Calculated properties

r2SCAN+U gives rhombohedral MgNi2TeO6 (R3) a max. atomic moment of 1.70 μB and a magnetic energy difference ΔE = E_other − EFM (lowest-energy other order) of -3 meV per magnetic atom.
r2SCAN predicts that monoclinic BiO(PO4) (C2/c) has a mass of O2 liberated in step 1 per unit mass of starting material of 5.0 %.
r2SCAN+rVV10 predicts that K2AgCl3 (P63/mmc) has an atomic volume of 29.0 Å^3/atom.
r2SCAN predicts that tetragonal Li4IrO5 (I4/m) has a shear modulus G of 63.4 GPa and a Young's modulus E of 151 GPa.
r2SCAN predicts that tetragonal LiAg2PS4 (I-42m) has a calculated minimum direct band gap of 2.14 eV.
r2SCAN+rVV10 gives herbertsmithite (Cu3Zn(OH)6Cl2) a mass density of 3.82 g/cm3, an energy relative to competing phases of -9 meV per atom and an energy of cohesion of 3.72 eV atom⁻¹.
r2SCAN gives orthorhombic Nb3InH (Ama2) a total magnetic moment per atom of 0.00 μ_B/atom.
r2SCAN+rVV10 predicts that tetragonal Sr2NbMoO6 (P4/mbm) has an atomic volume of 12.8 Å^3/atom.
DD-RSH-CAM with spin-orbit coupling predicts that monoclinic ZnS2O7 (P21) has a calculated minimum direct energy gap less the fundamental gap with the dielectric-dependent range-separated hybrid DD-RSH-CAM of 0.00 eV.
r2SCAN+rVV10 predicts that Sr2H3Br (P-3m1) has a mass density of 4.03 g/cm3, an energy relative to competing phases of 6 meV per atom and an energy of cohesion of 3.22 eV atom⁻¹.
r2SCAN predicts that monoclinic ZnCo2Se4 (C2/m) has a total magnetic moment per atom of 0.00 μ_B/atom.
PBE predicts that triclinic LiNi2F5 (P-1) has a total magnetic moment per atom of 0.25 μ_B/atom.
r2SCAN gives AlVO4 (I41md) an atomic volume of 9.3 Å^3/atom.
r2SCAN+rVV10 gives La2BrCl5 (Pm) a mass density of 4.11 g/cm3, an energy relative to competing phases of 4 meV per atom and an energy of cohesion of 4.84 eV atom⁻¹.
PBE gives rhombohedral CsCl2 (R-3m) a calculated minimum direct band gap of 2.46 eV.
PBE predicts that tetragonal MnFe2S4 (I-4) has a formation enthalpy of -0.39 eV atom⁻¹.
r2SCAN gives K2LiFe3Se4 (Cm) a max. atomic moment of 3.26 μB, a μ_0M_s of 0.00 T and a magnetic energy difference ΔE = E_other − EFM (lowest-energy other order) of -21.1 meV per magnetic atom.
HSE06 gives Cs2TiSb2S6 (P-3) a calculated minimum direct band gap of 1.93 eV.
PBE predicts that rhombohedral Na3Cr4O8 (R3m) has an atomic volume of 10.6 Å^3/atom.
r2SCAN+D4 gives PtTeSe (P3m1) a total magnetic moment per atom of 0.00 μ_B/atom.
LDA predicts that monoclinic Cu2TeS3 (Cm) (compare: mixture) has a calculated Eg (LDA) of 0.29 eV.
r2SCAN predicts that monoclinic Ca4MgCdSb4 (Cm) has a mass density of 4.33 g/cm3, an energy relative to competing phases of 0 meV per atom and an energy of cohesion of 3.15 eV atom⁻¹.
r2SCAN predicts that Ti5Al2B4 (Immm) has a mass density of 4.27 g/cm3, an energy relative to competing phases of 23 meV per atom, an energy of cohesion of 5.80 eV atom⁻¹ and an electronic density of states at the Fermi level N(EF) of 0.45 per eV per atom.
the learned potential PET-OMATPES, at its own relaxed structure and not DFT's gives Fe2SiO4 (R3m) a MLIP equilibrium volume V0 of 9.77 Å^3/atom, a MLIP formation energy of the MLIP-relaxed structure of -2.026 eV atom⁻¹ and an energy above the hull after geometry optimization with a machine-learning force field alone of 15 meV per atom.
r2SCAN+U+rVV10 gives monoclinic Cs3Mn2F9 (C2) a calculated minimum direct band gap of 1.55 eV.
r2SCAN predicts that rhombohedral MgRu5Sn4 (R-3m) has a mass density of 10.39 g/cm3, an energy relative to competing phases of -1 meV per atom, an energy of cohesion of 4.78 eV atom⁻¹ and an electronic density of states at the Fermi level N(EF) of 0.27 per eV per atom.
HSE06 predicts that BaLu2ThO6 (Pmc21) has a formation enthalpy of -3.54 eV atom⁻¹.
HSEsol predicts that Li4BaSrTe4 (P4/mmm) has a formation enthalpy of -1.44 eV atom⁻¹.
r2SCAN+rVV10 gives hexagonal NiO2 (P63mc) a mass density of 5.21 g/cm3 and an energy of cohesion of 4.47 eV atom⁻¹.
PBE gives trigonal CePt2Be2 (P-3m1) a mass density of 10.29 g/cm3, an energy relative to competing phases of 226 meV per atom, an energy of cohesion of 5.14 eV atom⁻¹ and an electronic density of states at the Fermi level N(EF) of 1.11 per eV per atom.
HSE06 predicts that yellow-phase RbSnI3 (Pnma) has a calculated band gap of 2.58 eV.
PBE predicts that T-YTaO4 (I41/a) has an atomic volume of 12.7 Å^3/atom. Experiment gives YTaO4 (P2/c) a volume of 12.21 Å³/atom (diffraction).